We ran MACE-MPA-0+D3(BJ) (machine-learned potential) on ordered Mg₀.₂₅Zn₀.₇₅Te (space group P-43m) and found that its average volume per atom is 29.8 Å³/atom. We ran PET-OMat-S (machine-learned potential) on anhydrite II (CaSO₄) and found that its average κ_L at room temperature is 4.537 W/(m K) and its average κ_L at room temperature (isotopically pure) is 4.572 W/(m K). Experiment gives it a thermal conductivity of 4.76 W/(m K) (anhydrite, polycrystal, 298 K, average over crystal orientations). When Lu₂InSe (space group R-3m) is calculated with PET-MAD-S 1.6 (machine-learned potential), the elastic stiffness coefficient c44 is 51.74 GPa, the Voigt-Reuss-Hill Poisson ratio ν_VRH is 0.311, the aggregate compressional wave velocity V_P is 3.300 km/s, the aggregate shear-wave velocity V_S is 1.728 km/s and the Debye temperature (elastic) is 198.4 K. We ran HSE on WSnO₄ (space group Pnna) (+2.25% biaxial strain in the (100) plane) and found that its average volume per atom is 14.3 Å³/atom. Experiment gives unstrained WSnO4 (Pnna) a volume of 13.65 Å³/atom (diffraction). When ZnO (space group P3m1) is calculated with PET-OMat-S (machine-learned potential), the wavenumber of the lowest-lying optical phonon at the Brillouin zone centre (negative if imaginary) is 58.50 cm^-1. We ran HSE on AgInAt₄ (space group I-4) (+1.6% biaxial strain in the (001) plane) and found that its computed lowest direct band-gap energy E_dir is 2.205 eV. We ran HISS on V2Fe (space group P-3m1) (at 2.5 GPa) and found that its average volume per atom is 11.6 Å³/atom. When MgCd₅S₃Se₃ (space group P3m1) is calculated with GW (G0W0 from r²SCAN), the computed lowest direct band-gap energy E_dir is 2.046 eV. We ran GGA-PBEsol on MgLaAg₂Al (space group I-4m2) and found that its density ρ is 6.122 g/cm3, its mean nearest-neighbour distance is 2.817 Å, its a-axis lattice constant is 4.311 Å, its lattice constant c is 11.85 Å and its average Ag-site bond length (5 nearest neighbors) is 2.693 Å. We ran GGA-PBEsol on Li₂HgSnTeSe₃ (space group Cm) and found that its CBM effective mass is 0.11 m₀. We ran HSE on Rb2K3NaF6 (space group C2) and found that its CBM effective mass is 0.55 m₀. When Ca2MgBiAs (space group Cmc21) is calculated with GGA-PBEsol, the aggregate shear-wave velocity V_S is 2.369 km/s and the Debye temperature (elastic) is 260.3 K. We ran optB88-vdW on Sr₂IrPdN₂ (space group Pmmm) and found that its computed E_g is 0.00 eV. We ran GGA-PBEsol on HfAuAl (space group F-43m) and found that its CBM effective mass is 0.31 m₀. We ran r²SCAN+D3(BJ) on ordered MgS₀.₅Te₀.₅ (space group R3m) and found that its average volume per atom is 27.4 Å³/atom. When Ti₂Mo₂Cu (space group I4/mmm) is calculated with PET-OMat-S (machine-learned potential), the elastic stiffness coefficient c44 is 69.66 GPa, the Voigt-Reuss-Hill Poisson ratio ν_VRH is 0.322, the aggregate compressional wave velocity V_P is 5.693 km/s, the aggregate shear-wave velocity V_S is 2.920 km/s and the Debye temperature (elastic) is 391.9 K. When Zn₅InTe (space group P4/mmm) is calculated with optB86b-vdW, the ΔH_f is 0.10 eV/atom. When Ca₂NBr (space group R3m) is calculated with DFT-LDA (remark: doubtful), the CBM effective mass is 0.87 m₀. We ran rVV10 on TiHf₂S₂Se₄ (space group C2) and found that its average volume per atom is 23.9 Å³/atom. When BaMnFeP₂ (space group I-4m2) is calculated with PBEsol+DMFT (remark: doubtful: the result may owe much to the strain of another method's geometry), the highest long-lived on-site d-electron moment in the paramagnetic (PM) phase is 2.462 Bohr magnetons and the largest instantaneous d-shell magnetic moment is 2.974 Bohr magnetons. We ran SevenNet-0 (machine-learned potential) on HfRhPdSn (space group F-43m) and found that its average volume per atom is 17.6 Å³/atom. When RhCuAl₄ (space group P3m1) is calculated with PET-OMAD-S (machine-learned potential), the ΔH_f is -0.14 eV/atom. We ran r²SCAN on W₂IrPt (space group P4/mmm) and found that its ΔH_f is -0.24 eV/atom. When MgPb₂SnSe₂S₂ (space group P2/m) is calculated with GGA-PBEsol, the average volume per atom is 24.6 Å³/atom.